Calculated properties

With PET-OMat-S (machine-learned potential), we obtain for InGa$_3$AlN$_5$ (R3m) ((0001) biaxial strain, ε = +1.6%) (remark: without LO-TO splitting) a maximum zone-center phonon frequency (no LO-TO splitting) of 735 cm⁻¹. Measurements on unstrained BN (hexagonal, P63/mmc) find a highest zone-centre phonon of 1370 cm⁻¹ (Lorentz oscillator parameters from literature infrared data). With DFT (LDA), we obtain for h-BN (P6$_3$/mmc) (shear strain of +3.6% between the [11-20] and [0001] directions) (remark: doubtful: differences from other cells or methods may come from unequal k-meshes, smearings or other settings; without LO-TO splitting) a maximum zone-center phonon frequency (no LO-TO splitting) of 1378 cm⁻¹. With DFT-r2SCAN, we obtain for Sn3C3Si2 (P3m1) (remark: without LO-TO splitting) a maximum zone-center phonon frequency (no LO-TO splitting) of 635 cm⁻¹. With SevenNet-0 (machine-learned potential), we obtain for ZrPt$_8$ (I4/mmm) (remark: without LO-TO splitting) a maximum zone-center phonon frequency (no LO-TO splitting) of 141 cm⁻¹. Calculations on InGaB$_2$P$_4$ (Amm2) with DFT-PBEsol (remark: without LO-TO splitting) yield a maximum zone-center phonon frequency (no LO-TO splitting) of 659 cm⁻¹. With DFT-PBEsol, we obtain for Cd3WN4 (I-42m) (remark: without LO-TO splitting) a maximum zone-center phonon frequency (no LO-TO splitting) of 874 cm⁻¹. Calculations on MgRh$_2$NiC (P4/mmm) with HISS (remark: without LO-TO splitting) yield a maximum zone-center phonon frequency (no LO-TO splitting) of 469 cm⁻¹. Calculations on Hg$_3$In$_3$As$_2$PSe$_3$ (Cm) with DFT-PBEsol (remark: without LO-TO splitting) yield a maximum zone-center phonon frequency (no LO-TO splitting) of 311 cm⁻¹.